{"formula": "AlFe₄Si₂V", "sg": "R3̄m, no. 166", "case": "(0001) face, a half layer of Fe termination above Al, from the bulk band edges", "xc": "HSE06 hybrid DFT", "IP [eV]": 4.62}
{"formula": "Cu₂NiO₅Si", "sg": "C2/m, no. 12", "case": "(001) face, Cu termination above 2 O, from the bulk band edges", "xc": "r²SCAN+U", "IP [eV]": 5.75}
{"formula": "ZnAlPSe", "sg": "R3m", "case": "(01-18) surface, ending in ZnAlPSe over ZnAlPSe, from the bulk band edges", "xc": "r2SCAN meta-GGA", "IP [eV]": 6.08}
{"formula": "HfMoO4", "sg": "C2/m", "case": "(110) surface, ending in O over Mo, from the bulk band edges", "xc": "HSE06 hybrid DFT", "IP [eV]": 6.21}
{"formula": "Bi₃InMo₂O₁₂", "sg": "C2/c, no. 15", "case": "(110) face, O termination above O, Mo, a half layer of O, O, O, Bi and Bi, from the bulk band edges", "xc": "r2SCAN meta-GGA", "IP [eV]": 8.34}
{"formula": "anti-K2NiF4-type Br₂K₄O", "case": "(001) face, K termination above Br, from the bulk band edges", "xc": "HSE06 hybrid DFT", "IP [eV]": 3.28}
{"formula": "alpha-iron tetraphosphide", "sg": "P2₁/c, no. 14", "case": "(001) face, 2 P termination above Fe, from the bulk band edges", "xc": "r2SCAN meta-GGA", "IP [eV]": 5.31}
{"formula": "GaSe (gallium monoselenide)", "sg": "P6̄m2, no. 187", "case": "(0001) face, Se termination above Ga, from the bulk band edges", "xc": "HSE06 hybrid DFT", "IP [eV]": 5.49, "expt.": "GaSe (P-6m2): ionisation energy = 5.4 eV (ultraviolet photoemission in ultrahigh vacuum)"}